Calculated properties

vaesite (NiS₂) (under biaxial strain of +2% in the (001) plane) was studied in r2SCAN, where its average volume per atom equals 14.9 Å3/atom. As measured, unstrained NiS2 (Pa-3) has a volume of 15.24 Å³/atom (135 K, diffraction).
Within PBE+U, Rb₂K₂Mn₃O₅ (#2) is found to have an average volume per atom of 18.7 Å3/atom.
Within MACE-MPA-0 (machine-learned potential), TiHf₂NbO₈ (#65) (under biaxial strain of +1.6% in the (001) plane) is found to have an average volume per atom of 12.4 Å3/atom.
Within PET-OMat-S (machine-learned potential), Fe2MnPt3Ni2 (Cmmm) is found to have an average volume per atom of 13.4 Å3/atom.
Within TPSS, marcasite-type RuTe2 (Pnnm) (+1.2% uniaxial strain along [100]) is found to have an average volume per atom of 23.3 Å3/atom. Experiment gives unstrained RuTe2 (Pnnm) a volume of 22.66 Å³/atom (diffraction).
WMo₄ (#87) (under biaxial strain of +1.5% in the (100) plane) was studied in PET-OMat-S (machine-learned potential), where its average volume per atom equals 16.1 Å3/atom.
WMoCSi (#156) (under biaxial strain of +1% in the (0001) plane) was studied in PBEsol, where its average volume per atom equals 12.5 Å3/atom.
Within PBE+D3(BJ), SnPtS₄ (#12) (under an applied pressure of 1 GPa) is found to have an average volume per atom of 19.8 Å3/atom.
Within PBE, ScInN2 (R-3m) (at 4 GPa) is found to have an average volume per atom of 12.0 Å3/atom.
Within PW91, Li₂CaGeO₄ (#121) is found to have an average volume per atom of 11.2 Å3/atom. When it is measured, the volume is 10.89 Å³/atom (diffraction).
InAuS (Pma2) was studied in r²SCAN+rVV10 (remark: doubtful: it relaxed to a cell whose proportions differ from the given one's by over 8%), where its average volume per atom equals 25.2 Å3/atom.
Within PBE, GeSi3 (P2/m) (+2.4% biaxial strain in the (001) plane) is found to have an average volume per atom of 22.0 Å3/atom.
Within r2SCAN, TaSiC₂ (#186) is found to have an average volume per atom of 12.3 Å3/atom.
Cd₂SSe (#160) was studied in Stillinger-Weber (force field), where its average volume per atom equals 26.2 Å3/atom.
Within PET-MAD-S 1.6 (machine-learned potential), LiAuSe (#194) is found to have an average volume per atom of 20.3 Å3/atom.
FeNbS2Se2 (P-6m2) was studied in optB86b-vdW, where its average volume per atom equals 18.8 Å3/atom.